{"formula": "hexagonal B4 Mg1 Y1", "sg": "P6/mmm", "case": "superlattice, 1/1 stacking", "xc": "DFT (PBEsol)", "bulk modulus [GPa]": 151}
{"formula": "orthorhombic Ge1 Nb1 Ti1", "sg": "Ima2", "xc": "optB86b-vdW", "energy of formation [eV per atom]": -0.50}
{"formula": "tetragonal Mn3 Nb2 V1", "sg": "P4/mmm", "case": "in the TaNb2Mn3 lattice", "xc": "hybrid DFT (HSE06)", "remark": "without LO-TO splitting", "top optical phonon [cm⁻¹]": 334}
{"formula": "tetragonal Ag2 Cu1 Te4 V1", "sg": "P-42m", "xc": "HISS", "remark": "doubtful", "hole mass (harmonic mean over directions) [m_e]": 0.634}
{"formula": "orthorhombic Al5 Mo1 Pt1 Ti1", "sg": "Pmm2", "xc": "hybrid DFT (HSE06)", "volume [Å³ per atom]": 15.1}
{"formula": "trigonal Hf1 S4 Se6 Sn4", "sg": "P3m1", "xc": "rVV10", "mean electron mass [electron masses]": 0.43}
{"formula": "β-molybdenum digermanide", "sg": "I4/mmm", "case": "-1.6% strain applied along the [001] axis", "xc": "DFT (r2SCAN)", "volume [Å³ per atom]": 14.9, "measured": "unstrained MoGe2 (Pnma): volume = 15.65 Å³/atom (diffraction)"}
{"formula": "orthorhombic Ga1 Mg2 Pd2", "sg": "Immm", "xc": "PET-OMat-S (machine-learned potential)", "lowest optical phonon at the zone centre (negative if imaginary) [cm⁻¹]": 50.69}